Calculated properties

Crystal; Space group; Method; Bulk modulus [GPa]; experiment
Co1 Ge2 Pt1; Pmn21, orthorhombic; MACE-MPA-0 (machine-learned potential); 145; -
Fe2 Mo1 Ni2; C2/m, monoclinic; EAM (force field); 151; -
Al1 Cu1 O4 Sn1; Imma, orthorhombic; SevenNet-0 (machine-learned potential); 127; -
Ba1 O9 Sn1 Sr2 Zr2; Cmmm, orthorhombic; rigid-ion Morse (force field); 171; -
As2 B5 N3; R3m, rhombohedral; GFN1-xTB (tight binding); 229; -
ordered Sc0.5In0.25Ga0.125Al0.125N; Cm, monoclinic; PET-MAD-S 1.6+D3(BJ) (machine-learned potential); 217; -
Ir1 O4 Ti1; Cmmm, orthorhombic; MACE-MPA-0 (machine-learned potential); 207; -
Ga2TeSe; P-6m2; PBEsol+D3; 35; -
S3 Te5; Pm-3m, cubic; optB88-vdW; 59; -
Ir1 O10 Ru1 W2; Cm, monoclinic; PET-OMat-S (machine-learned potential); 187; -
Ni1 Sb1 Y1; F-43m, cubic; DFT (PBE); 91; -
molybdenum diphosphide; C2/m, monoclinic; PET-OMAD-S (machine-learned potential); 179; MoP2 (Cmc21): bulk modulus = 238 GPa (equation-of-state fit to compression data)
CoPtPdNi; P4mm; PET-OMat-S (machine-learned potential); 170; -
Ba2ScGaO4F2; I4/mmm; SevenNet-l3i5 (machine-learned potential); 115; -
Al1 Si2 Sn1 Y2; C2/m, monoclinic; PET-OMat-S (machine-learned potential); 75; -
Na6AuCuO4; Cmmm; DFT (PBE); 39; -
ordered PdSe1.25S0.75; R3, rhombohedral; SevenNet-0 (machine-learned potential); 78; -
Zn2SnGeN4; Pc; PET-MAD-S 1.6 (machine-learned potential); 161; -
elemental sulfur; P3221, trigonal; revPBE+D3(BJ); 23; S (orthorhombic, Fddd): bulk modulus = 7.7 GPa
C2 N3 Zr5; R-3m, rhombohedral; PET-OMat-S (machine-learned potential); 229; -
BiSb3Se2Te4; Cm; PET-MAD-S 1.6+D3(BJ) (machine-learned potential); 28; -
ordered Ta0.5Nb0.5As0.5P0.5; Imm2, orthorhombic; MACE-MPA-0 (machine-learned potential); 200; -
As1 In6 P3 Sb2; P31m, trigonal; DFT (PBEsol); 54; -
YSc2AlN4; P2/m; DFT (PBEsol); 201; -
ordered ZnSn0.5Ge0.5O3; C2/m, monoclinic; DFT (PBEsol); 127; -
ordered Sc0.5In0.5N; Pmmn, orthorhombic; DFT (PBE); 177; -
ordered NiSi0.75Ge0.25; Pm, monoclinic; PET-OMat-S (machine-learned potential); 156; -
NaLiAl2Si4O12; C2; SevenNet-0 (machine-learned potential); 120; -
Ba1 O6 Sc2 Zr1; Pmc21, orthorhombic; MACE-MPA-0 (machine-learned potential); 149; -
Mo6 W1; R-3, rhombohedral; EAM (force field); 277; -
Cl3 F1 Na4; Pm-3m, cubic; MACE-MPA-0 (machine-learned potential); 24; -
Lu3 S4 Sc1; Pm-3m, cubic; MACE-MPA-0 (machine-learned potential); 104; -